Computed values

Compound, Space group, Case, Functional, Remark, Result
Rh₂W, Immm, -, DFT (r2SCAN), -, average formation energy E_f for a vacancy set 2.46 eV
Be₇C₂N₂, P4̄m2, -, "a learned potential, on a structure that the potential relaxed and DFT didn't", -, "volume of the MLFF-optimized structure without DFT optimization 6.72 Å³/atom; ΔEf with both energy and relaxation from an ML potential instead of DFT -0.701 eV atom⁻¹; ML-potential decomposition energy (negative if stable, structure relaxed by the potential and not by DFT) 48 meV atom⁻¹"
PdSn2, P4/mbm, (112) surface, DFT (r2SCAN), -, specific surface energy 0.65 J/m2
ordered Ga₀.₂₅Al₀.₇₅As, P4̄3m, (331) slab, DFT (r2SCAN), may be polar, specific surface energy 1.04 J/m2
Be₅Na₂O₆, P4̄m2, -, DD-RSH-CAM, -, calculated Eg^dir − Eg (DD-RSH-CAM) 0.00 eV
Bi₄K₅SbSe₂S₈, R3̄m, -, r²SCAN+rVV10, -, bulk modulus B 44 GPa
MgCa₃Se₄, Pm3̄m, -, hybrid DFT (HSE06), -, calculated minimum direct energy gap 2.04 eV; calculated electronic band gap Eg with SOC included 1.89 eV
AlCu₂Li₃Si₂S₈, P2₁, -, hybrid DFT (HSE06), -, E_form -0.97 eV atom⁻¹
Sn₃Zn₈PbO₁₆, P2, -, r²SCAN+rVV10, -, net spin moment 0.00 Bohr magnetons per atom
Sc₂Pt₂O₇, Imma, -, DFT (r2SCAN), -, crystal density 8.18 g/cm^3; signed distance to the hull of all other phases (positive above) 92 meV atom⁻¹; cohesive energy Ec 5.63 eV atom⁻¹
RhFeTi₂, Fm3̄m, -, DFT (r2SCAN), -, shear elastic modulus 70 GPa; E 185 GPa
Al₂Ca₂SrN₄, Pnna, -, an estimate of Ce³⁺'s light (PBEsol ΔSCF and a learned potential's force constants), -, predicted Stokes shift ΔS of the Ce³⁺ activator 0.24 eV; predicted full width at half maximum of each of the two Ce³⁺ emission sub-bands at 300 K 204 meV